Compound	Space group	experiment	Method	Result
ZrCu4In	#216	-	r2SCAN	permittivity at 633 nm (ε1) -17; permittivity at 633 nm (ε2) 34
CH6Br3HgP	P1	-	r2SCAN+rVV10	volume 17.5 Å³/atom
CeSb2	#64	-	r2SCAN+rVV10	states at the Fermi level 0.57 per eV per atom
TlInBi	P-6m2	-	r2SCAN+rVV10	field gradient Vzz (Tl) -3.74 ×10²¹ V/m²; field gradient's asymmetry (Tl) 0.00; field gradient Vzz (In) -3.97 ×10²¹ V/m²; field gradient's asymmetry (In) 0.00; quadrupole coupling size (In) 74.1 MHz; highest NQR line (In) 12.4 MHz
MgPtTe2	Immm	-	r2SCAN+rVV10	unscreened plasma energy of free electrons 1.52 eV; least unscreened plasma energy over polarisations 1.02 eV; lowest plasmon 0.63 eV; interband onset 1.62 eV; width of clear window above plasmon 0.99 eV; sunlight absorbed by an opaque piece 62 %
KVS2	#15	-	HSE06	calculated band gap 1.95 eV
Cs2SiF6	#225	refractive index 1.38 (at 589.3 nm)	r2SCAN shifted to the HSE06 gap	refractive index at long wavelengths 1.42; electronic permittivity 2.02; refractive index at 589 nm 1.43; Abbe number 110; onset of direct absorption at 1 per μm 9.90 eV; calculated onset above band gap 0.57 eV
Y3Zn3Al	#12	-	r2SCAN	electrons per atom (filled shells, Y 4d) 2.3; band centre from the Fermi level (filled shells, Y 4d) -1.54 eV; electrons per atom (filled shells, Zn 3d) 9.9; band centre from the Fermi level (filled shells, Zn 3d) -7.26 eV; electrons per atom (filled shells, Al 3p) 3.0; band centre from the Fermi level (filled shells, Al 3p) -2.28 eV
SrCaAg2Sb2	#164	-	r2SCAN+rVV10	nearest neighbours (Ag–Sb) 2.73 Å; nearest neighbours (Ca–Ag) 3.29 Å; nearest neighbours (Sr–Sb) 3.46 Å
Rb3NaZn2H8	P-3m1	-	r2SCAN	energy above hull 1 meV/atom; cohesive energy 2.08 eV/atom; density 2.92 g/cm³
C12H20OS4	#2	-	r2SCAN + spin-orbit coupling	r2SCAN gap with the coupling 2.96 eV
Na4Y3NpS8	#166	-	r2SCAN	volume 23.0 Å³/atom